According to PET-OMAD-S (machine-learned potential), Al1 In1 P1 Sb1 (#156) has a heat of formation of -0.18 eV atom⁻¹.
According to DFT (PBEsol), Cu has a volume per atom of 11.2 Å³/atom. In experiments on it, the volume is 11.81 Å³/atom (diffraction).
According to DFT (PBEsol), a (11-20) film of SrCd2Sb2 (about 9 Å thick) has an ionization energy of 3.97 eV.
According to r2SCAN meta-GGA, neutral interstitial hydrogen (H_i) in C2 N2 Nb3 Zr1 (#156) (pure-element reservoirs, 32-atom supercell) has a formation energy E_f of 0.83 eV.
According to MACE-MPA-0+D3(BJ) (machine-learned potential), Ge1 N4 Si2 (#11) has a volume per atom of 11.1 Å³/atom.
According to rSCAN, a substitutional platinum impurity at the silver site (Pt_Ag) in Ag1 Cu1 In4 (#97) (site fraction 1/4) has an average DOS within approximately ±0.4 eV of the Fermi level of 0.350 states/eV per atom.
At the DFT (PBEsol) level, Fe1 Mn1 Pd1 Si1 (110) (#216) (slab thickness = 8.2 Å) shows a magnetic moment per atom of 1.15 μB/atom.
According to PET-MAD-S 1.6 (machine-learned potential), Ga2 S2 Se1 (010) (#9) (slab thickness = 6.6 Å) has a surface energy per unit area of 0.40 J/m2.
According to DFT (PBE), Li1 Na1 Nb2 O6 (#146) has an isotropic shear modulus μ (Hill approximation) of 35.11 GPa, a Hill Young's modulus EH of 91.53 GPa, an energy of mixing ΔE_mix (reference states: LiNbO3 and NaNbO3, both in space group R-3) of 9.087 meV atom⁻¹, a Voigt-Reuss-Hill Poisson ratio ν_VRH of 0.303, a longitudinal wave velocity of the polycrystalline aggregate of 5.448 km s⁻¹ and a transverse elastic wave velocity in the polycrystal of 2.895 km s⁻¹.
At the r2SCAN meta-GGA level, a neutral C vacancy (site 2 of 4) in NbSi3C4 (P3m1) (32-atom cell, from the pure elements) shows a formation energy E_f of 2.82 eV.
At the DFT (PBEsol) level, hcp Y (0001) (#194) (slab thickness = 13.9 Å) shows a work function φ of 3.32 eV. Measurements on Y (hcp, P63/mmc) find a work function of 3.1 eV (polycrystal).
According to HSE06 hybrid DFT, Sb2 Sc2 Se1 Te5 (#8) has a calculated minimum vertical band gap of 0.394 eV.
According to PET-OMat-S+D3(BJ) (machine-learned potential), Mo3 S4 Se1 Te1 (#8) has a bulk modulus B0 of 58 GPa.
According to DFT (PBE), a substitutional phosphorus impurity at the arsenic site (P_As) in Ag3 As1 O4 (#218) (site fraction 1/4) has an average DOS within approximately ±0.4 eV of the Fermi level of 0.080 states/eV per atom.
According to optB88-vdW, a two-dimensional structure of Mo1 Nb2 S8 W1 (#8) (2 layers thick) has a work function φ of 6.25 eV.
At the HSE06@PBE level, antifluorite Na2Se (110) (#225) (slab thickness = 14.5 Å) shows an E_vac − E_CBM of 2.41 eV.